First-principles data

* NbMo$_5$W$_3$ in #44: DFT (PBEsol) theoretical electronic band gap 0.00 eV
* Ca$_2$LaInS$_4$ in #10, +1.2% (001) biaxial strain: DFT (r2SCAN) maximum distance from In to its first-shell neighbors 3.111 Å, lattice strain Δd/d$_0$ of the (001) planes -1.295 %
* Al$_6$N$_5$Sb in #146: hybrid DFT (HSE06) theoretical electronic band gap 2.24 eV
* CuFe2Si in Fm-3m: PBEsol+SOC magnetic moment per atom 0.60 Bohr magnetons per atom
* Pb2H3I in P-3m1: DFT (r2SCAN) volume 19.5 Å³/atom
* Ca$_2$Pd$_6$B in #225: PET-MAD-S 1.6 (machine-learned potential) formation energy per atom -0.69 eV/atom
* Fe$_4$Co$_3$Pt$_2$ in #44: PET-OMat-S (machine-learned potential) formation energy per atom -0.06 eV/atom
* ZnSnS$_3$ in #148: DFT-LDA (remark: doubtful: it includes the strain energy of another functional's geometry) formation energy per atom -0.57 eV/atom
* ScTiHf$_2$Pd$_{12}$ in #139: SOGGA volume 15.0 Å³/atom
* BaRhSi in #198, under biaxial strain of -3% in the (110) plane, other dimensions fixed: DFT-LDA theoretical electronic band gap 0.00 eV
* Ca$_2$LaTaO$_6$ in #148: SOGGA B$_0$ 134 GPa
* Pt$_{12}$In$_2$AlGa in #139: DFT (r2SCAN) (remark: doubtful: it includes the strain energy of another functional's geometry) formation energy per atom -0.51 eV/atom
* TiReS$_3$Se in #160: BEEF-vdW DOS near E$_F$ (about ±0.2 eV) 0.638 states/eV per atom, spin polarization P close to the Fermi level 35.42 %, maximum local spin moment 0.215 μ_B
* SnMoS$_4$ in #109: DFT (PBEsol) DOS near E$_F$ (about ±0.4 eV) 0.541 states/eV per atom
* TiSb$_3$P in #6, uniaxially strained by +3% along [010]: optPBE-vdW DOS near E$_F$ (about ±0.2 eV) 0.731 states/eV per atom, E(ε) − E(0) 4.548 meV atom⁻¹, uniaxial stress (tension positive) 1.137 GPa
* La3Co2O7 in I4/mmm: MACE-MPA-0 (machine-learned potential) volume 12.9 Å³/atom
* Hf$_6$CN$_2$ in #162, -1% (10$\bar{1}$0) biaxial strain: hybrid DFT (HSE06) DOS near E$_F$ (about ±0.2 eV) 0.591 states/eV per atom, E(ε) − E(0) 4.209 meV atom⁻¹, average in-plane stress (tensile positive) -4.289 GPa
* Sr$_2$SeI$_2$ in #164, at the lattice parameters of Sr$_2$TeI$_2$: r²SCAN+D3(BJ) mean nearest-neighbour (NN) spacing 3.258 Å, mean Se-site bond distance (CN = 6) 3.237 Å
* ordered Mg$_{0.5}$Zn$_{0.5}$Pd in #123, P4/mmm ordering, 67% unlike pairs: RPA@r²SCAN (remark: doubtful: the cells may differ in a second way, such as a distortion that only some of them made, so their differences needn't come from the stated change) total energy with respect to the Fm$\bar{3}$m-ordered phase -8.723 meV atom⁻¹
* TaWMo$_2$Se$_8$ in #44: rev-vdW-DF2 formation energy per atom -0.67 eV/atom
* Ba$_2$ZnS$_3$ in #62: HISS theoretical direct band gap 3.299 eV [measured: band gap 3.18 eV (powder, optical absorption spectrum)]
* TiCu3 in Fm-3m: TM DOS near E$_F$ (about ±0.2 eV) 0.720 states/eV per atom, Fermi velocity averaged over the Fermi surface 3.334 10⁵ m/s
* TlI-type stannous sulfide, -1% (010) biaxial strain: mBJ hole conductivity effective mass (directional harmonic mean) 0.157 mₑ [measured: unstrained SnS (orthorhombic, Pnma): hole mass 0.95 m_e (density-of-states)]
* ScRu$_2$ in #227: MACE-MPA-0 (machine-learned potential) volume 16.6 Å³/atom
* Co$_7$Al in #225: DFT (PBEsol) volume 10.7 Å³/atom
* Ge$_5$Si$_4$C$_3$ in #6, sheared by +1.8% between the [001] and [010] axes: DFT-LDA theoretical electronic band gap 0.00 eV
* Sr$_6$AsP$_2$At$_3$ in #12, uniaxially strained by -2% along [100]: DFT (PBEsol) (remark: doubtful) electron effective mass m* 0.41 mₑ
* Sc$_2$SeTe$_2$ in #166: DFT-LDA DOS near E$_F$ (about ±0.2 eV) 0.172 states/eV per atom
* Li$_2$MgBr$_4$ in #65: DFT (r2SCAN) electron effective mass m* 0.33 mₑ
* 3R-calcium disilicide: MACE-MPA-0 (machine-learned potential) B$_0$ 72 GPa
* C$_{22}$H$_{18}$Cl$_2$N$_2$Pd in #2: r²SCAN+D3(BJ) (remark: doubtful: two programs disagree under rVV10) lattice constant b 7.045 Å [measured: a = 6.586, b = 7.314, c = 10.724 Å (single crystal, 200 K, single-crystal X-ray diffraction, on the paper's own axes)]
* NbPtS$_2$Se$_2$ in #6, at 1 GPa: HSE06+D3(BJ) theoretical electronic band gap 0.00 eV